Crystal & Symmetry & Case & experiment & Method & Result \\
\hline
wurtzite AlSb & - & - & AlSb (sphalerite, F-43m): band gap 1.58 eV (300 K, indirect) & N12-SX & calculated energy band gap 1.7 eV \\
AlP & P42/mnm & -1.5% biaxial strain in the (100) plane & - & SG4 & E$_{strained}$ − E$_{unstrained}$ 2.155 meV atom⁻¹; mean in-plane stress σ$_{∥}$ (positive = tensile) -1.069 GPa \\
TiZnCs$_2$Te$_4$ & I$\bar{4}$2m & - & - & r2SCAN & volume 38 Å^3/atom \\
hexagonal HfB$_{2}$ & - & - & resistivity 10 μΩ cm & PBEsol & resistivity ρ at 300 K 5 uOhm cm \\
CaRhZn & Imma, No. 74 & - & - & PET-OMAD-S (machine-learned potential) & bulk modulus B 93 GPa \\
zinc-blende ZnO & - & (110) biaxial strain, ε = +0.8% & unstrained ZnO (P63mc): volume 11.90 Å³/atom (293 K, diffraction) & r2SCAN & volume 12 Å^3/atom \\
naquite (FeSi) & - & (001) biaxial strain, ε = +2% & - & PET-MAD-S 1.6 (machine-learned potential) & volume 11 Å^3/atom \\
Mg$_{2}$Cd$_{2}$SeS$_{3}$ & P1, No. 1 & - & - & r2SCAN & volumetric mass density 3.889 g/cm^3; mean nearest-neighbour distance 2.495 Å; a 3.934 Å; b-axis length 6.589 Å; cell length c 7.464 Å; average distance from Se to its 4 nearest neighbors 2.587 Å \\